Simulation summary

Calculations on C₁₄H₁₄N₄O₄ in P-1 (ε_biax = +1.5% in the (100) plane) with rVV10 yield a calculated Eg of 1.6 eV.

With HSE06, we obtain for 2H-MoTe₂ ([11-20]–[0001] shear strain: +4.5%) a calculated Eg of 1.2 eV. When unstrained MoTe2 (2H, P63/mmc) is measured, the band gap is 0.88 eV (300 K, infrared measurement at ambient conditions).

Calculations on Pt₃Cr in I4/mmm (constrained to the CrAu₃ lattice) with PBEsol yield a calculated Eg of 0.0 eV.

Calculations on Zn₃Au₄Ti in Cmmm with PBEsol+DMFT yield a calculated Eg of 0.0 eV.

With HISS, we obtain for Mn₃Ti₉CN₂ in P-3m1 a calculated Eg of 0.0 eV.

With HSE06, we obtain for V₆NO in R-3 (constrained to the Ti₆NO lattice) a calculated Eg of 0.0 eV.

With HSE06, we obtain for B₃Al₄As₆Bi in Imm2 a calculated Eg of 0.0 eV.

With r2SCAN+rVV10, we obtain for Ga₂Fe₂O₅ in P-3m1 (remark: doubtful) a calculated Eg of 0.0 eV.